DFT results

SnSeTe (P3m1) was studied in rSCAN, where its density of states within about 0.2 eV of the Fermi energy equals 0.454 states/eV per atom and its mean Fermi speed equals 6.783 10⁵ m/s.

WMoCo6 (P-6m2) was studied in PBEsol, where its density of states within about 0.2 eV of the Fermi energy equals 0.901 states/eV per atom, its spin polarisation of the electronic states near the Fermi level equals -1.57 % and its largest local spin magnetic moment μ_spin equals 0.246 μB.

Within r²SCAN, hexagonal Nd2O3 is found to have a density of states within about 0.2 eV of the Fermi energy of 1.835 states/eV per atom, a spin polarisation of the electronic states near the Fermi level of 100 % and a largest local spin magnetic moment μ_spin of 2.706 μB. In the lab, it shows an ordered moment of 1.87 μB (trigonal A-type, ceramic, for Nd, 0.28 K, neutron powder diffraction).

CoPt (Pm-3m) was studied in vdW-DF-C09, where its density of states within about 0.2 eV of the Fermi energy equals 1.768 states/eV per atom, its spin polarisation of the electronic states near the Fermi level equals -80.81 %, its largest local spin magnetic moment μ_spin equals 1.882 μB and its energy per atom referenced to the P4/mmm structure equals 183.8 meV/atom. In experiments on CoPt (P4/mmm), the ordered moment is 1.7 μB (powder, for Co, neutron diffraction).

Within PW91, a two-dimensional crystal of TiSe2 (biaxial in-plane strain ε = +2.4%) is found to have a density of states within about 0.2 eV of the Fermi energy of 0.210 states/eV per atom, an elastic strain energy of 7.182 meV/atom and an average in-plane stress σ2D (+ tensile, − compressive) of 1.677 N/m.

Sr2ZrRuO6 (I4/m) ((001) plane strained biaxially by -3%) was studied in r2SCAN+rVV10 (remark: doubtful: the average over energy may be far from the value at the Fermi level itself, and can even change the other way), where its density of states within about 0.2 eV of the Fermi energy equals 0.275 states/eV per atom.

Within PBE, Hf3TiN4 (Cmmm) (ε_biax = +2% in the (100) plane, all other strains zero) is found to have a density of states within about 0.2 eV of the Fermi energy of 0.387 states/eV per atom, an elastic strain energy of 16.35 meV/atom and an average of the two in-plane principal stresses (tension taken as positive) of 11.38 GPa.

Zr2MoRu3Si3 (Amm2) (uniaxially strained by +2% along [100]) was studied in PBE, where its density of states within about 0.2 eV of the Fermi energy equals 0.580 states/eV per atom.